Computed values

Formula & Symmetry & Functional & Remark & Result & experimental value \\
\hline
GeC11 & P-6m2 & LDA & doubtful: it includes the strain energy of another functional's geometry & energy of formation 0.94 eV/atom & - \\
rhombohedral Si$_{2}$O$_{3}$H$_{2}$ & R$\bar{3}$, no. 148 & PET-OMAD-S+D3(BJ) (machine-learned potential) & - & volume 11.5 Å³/atom & volume = 12.79 Å³/atom (100 K, diffraction) \\